Calculated properties

Compound; Symmetry; measured; Theory; Result
KP2Rh2; I4/mmm; -; PBEsol; "logarithmic mean energy of the phonons that couple 20.4 meV; product of λ and the phonons' mean square energy 165 meV²"
Na2S3Zr; C2/m; -; HSE06; theoretical band gap 2.71 eV
B2CLaPt2; I4/mmm; -; PBEsol; "coherence length without defects 86 nm; product of λ and the phonons' mean square energy 952 meV²; spread of the superconducting gap over the Fermi surface 97 %; London penetration depth without defects 52 nm; logarithmic mean energy of the phonons that couple 22.0 meV"
CuNbOCl4; C2; -; the Bethe-Salpeter equation (on r²SCAN's bands); "binding energy of the lowest singlet exciton by the Bethe-Salpeter equation 0.370 eV; height of the lowest singlet exciton above the lowest triplet 29.4 meV"
RuTe2; Pa-3; -; HSE06; theoretical least direct gap 1.02 eV
AgIF4; I4/mcm; -; r²SCAN+rVV10; formation energy -1.37 eV per atom
AgKTe2; P4/mbm; -; HSE06; theoretical least direct gap 0.99 eV
Na2WO4; Fd-3m; refractive index 1.679 (powder, at 589 nm, grain immersion); r²SCAN, of the electrons alone, at long wavelengths; "refractive index 1.653; birefringence 0.000"
As2CsRu2; I4/mmm; -; r²SCAN; "share of sunlight that a flat surface absorbs 61 %; plasmonic quality −ε1/ε2 at 633 nm 0.00; reflectance at 633 nm 38 %; transmittance of daylight through a film 10 nm thick 31 %; contrast of the reflectance between polarisations at 633 nm 0 points; ratio of the second-greatest to the greatest of the three principal plasma energies 1"
PdSnTe; Pca2_1; -; HSE06; theoretical band gap 0.00 eV
HfN2Sc; R-3m; -; r²SCAN; "density 9.10 g/cm³; energy above competing phases -3 meV/atom; cohesive energy 7.10 eV/atom; states at Fermi level 0.22 per eV per atom"
AgSbS2; Fd-3m; -; r²SCAN+rVV10, averaged at 300 K; mean hole mass 0.39 mₑ